Calculated properties

## orthorhombic CoNiSn$_{2}$ (space group Pmm2)
rVV10 results
remark: doubtful: it includes the strain energy of another functional's geometry
enthalpy of formation: 0.09 eV per atom

## FeCoB2 (space group Pmc21)
SCAN results
magnetic moment per atom: 0.27 μB/atom

## cubic V$_{4}$Ni$_{4}$PbSi$_{3}$ (space group P$\bar{4}$3m)
GGA-PBE results
enthalpy of formation: -0.15 eV per atom

## tetragonal CaPb$_{2}$Zr$_{3}$O$_{9}$ (space group P4mm)
PET-MAD-S 1.6 (machine-learned potential) results
average volume per atom: 14.5 Å³ per atom

## α-NaOH (space group Cmcm)
GGA-PBE results
remark: without LO-TO splitting
highest Γ-point phonon frequency: 3701 cm-1

## trigonal SnSi$_{5}$C$_{6}$ (space group P3m1), -1.2% (0001) biaxial strain
GGA-PBE results
theoretical smallest valence-to-conduction band gap at the same k-point: 2.302 eV

## monoclinic Mn$_{3}$Ag$_{4}$ZnO$_{8}$ (space group C2/m)
PBE+U results
average volume per atom: 12.1 Å³ per atom

## cementite-type Ni$_{3}$C, ε_[001] = +2.4%, uniaxial
GGA-PBEsol results
mean density of states in a window of roughly ±0.4 eV centred on E$_{F}$: 0.696 states/eV per atom
strain energy per atom: 3.588 meV atom⁻¹
uniaxial normal stress (compression negative): 5.435 GPa

## monoclinic PdNi$_{3}$Ge$_{2}$Si$_{2}$ (space group Pm), -1.5% (001) biaxial strain
GGA-PBEsol results
mean density of states in a window of roughly ±0.2 eV centred on E$_{F}$: 0.295 states/eV per atom
strain energy per atom: 5.471 meV atom⁻¹
average of the two in-plane principal stresses (tension taken as positive): -4.236 GPa

## tetragonal Pd$_{3}$Fe (space group I4/mmm)
MEAM (force field) results
compression modulus: 175 GPa
observed: Pd3Fe (atomically ordered cubic (Cu3Au type), Pm-3m): bulk modulus = 183 GPa (high-pressure powder neutron diffraction)

## monoclinic TiGeSiN$_{4}$ (space group Pm)
GGA-PBEsol results
theoretical smallest valence-to-conduction band gap at the same k-point: 2.322 eV

## HfTiO4 (space group Pmmm), +4.5% shear strain between [100] and [001]
PET-OMat-S (machine-learned potential) results
strain energy per atom: 7.441 meV atom⁻¹
τ$_{shear}$: 4.499 GPa

## monoclinic YSc$_{6}$GaN$_{8}$ (space group C2/m)
PET-OMat-S (machine-learned potential) results
lowest q = 0 optical phonon frequency ν$_{opt}$ (minus sign if imaginary): -78.61 cm-1

## tetragonal BaSrTi$_{2}$O$_{6}$ (space group P4mm)
PBEsol+U results
remark: doubtful
hole eff. mass (directional harmonic avg.): 1.196 m₀

## Fe2PtCo (space group Pmmm)
EAM (force field) results
Voigt–Reuss–Hill shear modulus: 40.32 GPa
VRH-averaged elastic modulus E: 112.1 GPa
Voigt-Reuss-Hill Poisson ratio ν$_{VRH}$: 0.390
longitudinal sound velocity v$_{l}$ (polycrystalline): 4.192 km/s
aggregate shear-wave velocity V$_{S}$: 1.780 km/s
Debye characteristic temperature from elastic data: 262.2 K

## NiCuAl (space group F-43m)
GGA-PBE results
remark: without LO-TO splitting
highest Γ-point phonon frequency: 287 cm-1

## trigonal Cd$_{3}$HgS$_{4}$ (space group P3m1), ε_[11$\bar{2}$0] = +1%, uniaxial
PBE0@PBE results
theoretical band gap E$_{g}$: 2.15 eV

## rhombohedral PdPtS$_{2}$ (space group R3m)
rev-vdW-DF2 results
lowest q = 0 optical phonon frequency ν$_{opt}$ (minus sign if imaginary): 123.5 cm-1

## trigonal Ge$_{2}$As$_{2}$Te$_{5}$ (space group P$\bar{3}$m1), +0.8% (0001) biaxial strain
rev-vdW-DF2 results
theoretical band gap E$_{g}$: 0.21 eV

## rhombohedral GaZnInO$_{4}$ (space group R3m)
GGA-PBEsol results
average volume per atom: 11.6 Å³ per atom

## orthorhombic CoMn$_{3}$B$_{2}$ (space group Fmm2)
MACE-MPA-0 (machine-learned potential) results
lowest q = 0 optical phonon frequency ν$_{opt}$ (minus sign if imaginary): 164.9 cm-1

## AgAu2N (space group P4/mmm), -1% biaxial strain in the (001) plane
GGA-PBEsol results
remark: without LO-TO splitting
highest Γ-point phonon frequency: 551 cm-1

## Hf3ZrN4 (space group Cmmm)
SevenNet-0 (machine-learned potential) results
Voigt–Reuss–Hill shear modulus: 93.66 GPa
VRH-averaged elastic modulus E: 252.3 GPa
Voigt-Reuss-Hill Poisson ratio ν$_{VRH}$: 0.347
longitudinal sound velocity v$_{l}$ (polycrystalline): 5.780 km/s
aggregate shear-wave velocity V$_{S}$: 2.798 km/s
Debye characteristic temperature from elastic data: 410.7 K

## tetragonal Pb$_{2}$LaBiO$_{6}$ (space group P4/mmm)
GGA-PBE results
mean density of states in a window of roughly ±0.2 eV centred on E$_{F}$: 0.247 states/eV per atom